NbV3S12 (P1) was studied in vdW-DF2, where its calculated band gap equals 0.00 eV.
Sb$_\text{Bi}$ (site 1 of 2) in trigonal Bi$_{4}$SiTe$_{7}$ (No. 164) (1/16 substitution) was studied in optB86b-vdW (remark: doubtful: it includes the strain energy of another functional's geometry), where its substitution energy equals 0.26 eV.
Within HSE06 hybrid DFT, LaRh2Si2N (I4/mmm) is found to have a density of states within about 0.4 eV of the Fermi level of 0.272 states/eV per atom.
A neutral Xe interstitial in YPd6Sb4 (P-6m2) (33-atom cell, from the pure elements) was studied in r²SCAN+D3(BJ) (remark: doubtful: it includes the strain energy of another functional's geometry), where its defect formation energy equals 5.35 eV.
Within TM, a (0 1 0)-oriented surface of monoclinic Bi$_{2}$FeHfO$_{6}$ (No. 14) (12.0 Å thick film) is found to have a calculated band gap of 0.70 eV.
A neutral In-on-As antisite (next to 4 Ga and 2 In) in In4Ga3As2Sb5 (P1) (28-atom cell) was studied in HSE06 hybrid DFT, where its density of states within about 0.4 eV of the Fermi level equals 0.398 states/eV per atom.
Within SevenNet-l3i5 (machine-learned potential), Hf4TiN5 (I4/m) (remark: without LO-TO splitting) is found to have a top optical phonon of 481 cm⁻¹.
Experiment gives Co2FeSi (Fm-3m) an ordered moment of 2.6 μB (L2_1 full Heusler, for Fe, 300 K, XMCD at L2). Within DFT-LDA, cubic Co$_{2}$FeSi (No. 225) is found to have a density of states within about 0.4 eV of the Fermi level of 1.251 states/eV per atom, a spin polarisation near the Fermi level of -66.14 % and a largest spin moment on one atom of 2.553 μB.
Within LC-ωPBE, Te$_\text{Sc}$ in thortveitite-type scandium pyrosilicate (1/8 substitution) is found to have a calculated widest gap near the Fermi level of 7.377 eV, a calculated gap between filled and empty levels of 7.377 eV, a net spin moment of the cell of 1 μB and a largest spin moment on one atom of 0.310 μB.
Within HSE06 hybrid DFT, V$_\text{Ga}^{0}$ (site 1 of 3) in a sheet of Ga$_{3}$InSe$_{4}$ (32 atoms per supercell, pure elements as reference) (remark: doubtful: it includes the strain energy of another functional's geometry) is found to have a defect formation energy of 2.52 eV.
Within DFT-LDA, YCo2Zn (R3m) (remark: doubtful: it includes the strain energy of another functional's geometry) is found to have an energy of formation of -0.17 eV per atom.
Co substituting for Cr in a sheet of CrPS3Te (1 in 6) was studied in DFT (PBEsol), where its electron affinity equals 5.22 eV.